Ga$_{7}$P$_{4}$As$_{2}$Sb in R3m (+0.75% axial strain in the [0001] direction) was studied in PET-OMAD-S+D3(BJ) (machine-learned potential), where its average volume per atom equals 21.3 Å3/atom.
Within PBE+D3, GaAlSb$_{2}$ in P4/mmm is found to have an average volume per atom of 23.9 Å3/atom.
Within CHGNet 0.3.0 (machine-learned potential), rutile NbO2 in P42/mnm is found to have an average volume per atom of 12.2 Å3/atom. In experiments on NbO2 (I41/a), the volume is 11.72 Å³/atom (diffraction).
barium diazenide in C2/c (-1.2% axial strain in the [100] direction) was studied in r²SCAN, where its average volume per atom equals 18.4 Å3/atom. Experimentally, unstrained BaN2 (C2/c) has a volume of 18.37 Å³/atom (295 K, diffraction).
GeS2 in P42/mnm was studied in PET-OMat-S (machine-learned potential), where its average volume per atom equals 20.9 Å3/atom. In the lab, GeS2 (I-42d) shows a volume of 22.88 Å³/atom (diffraction).
In2CdF4 in I4/mmm was studied in r2SCAN+rVV10, where its average volume per atom equals 18.3 Å3/atom.
ZrSe2 in I-42d was studied in PBE, where its average volume per atom equals 35.6 Å3/atom.
Within revPBE, CuScF4 in R-3m is found to have an average volume per atom of 12.8 Å3/atom.
Te3MoO12 in P4/mmm was studied in r²SCAN, where its average volume per atom equals 13.3 Å3/atom.
Within PBEsol, RuIr in P3m1 is found to have an average volume per atom of 13.7 Å3/atom.
InLiCs$_{2}$Cl$_{6}$ in R$\bar{3}$m ((0001) in-plane biaxial strain of -0.8%) was studied in PBEsol, where its average volume per atom equals 27.0 Å3/atom. Measurements on unstrained InLiCs2Cl6 (R-3m) find a volume of 28.02 Å³/atom (diffraction).
Fe4Ni in C2/m (+1.5% biaxial strain in the (100) plane) was studied in PBE, where its average volume per atom equals 11.8 Å3/atom.
Within SevenNet-l3i5 (machine-learned potential), ZrAu2 in I4/mmm is found to have an average volume per atom of 19.3 Å3/atom.
2H-NbLiS$_{2}$ in P6$_{3}$/mmc (-1.2% axial strain in the [11$\bar{2}$0] direction) was studied in PBEsol, where its average volume per atom equals 15.3 Å3/atom. When unstrained NbLiS2 (P63/mmc) is measured, the volume is 15.49 Å³/atom (diffraction).
AlGa$_{7}$Sb$_{8}$ in Pmm2 ((001) in-plane biaxial strain of -1.6%) was studied in LDA, where its average volume per atom equals 27.4 Å3/atom.
Within PBE, MnSrP$_{2}$ in P4/nmm (remark: not the ground state) is found to have an average volume per atom of 20.8 Å3/atom.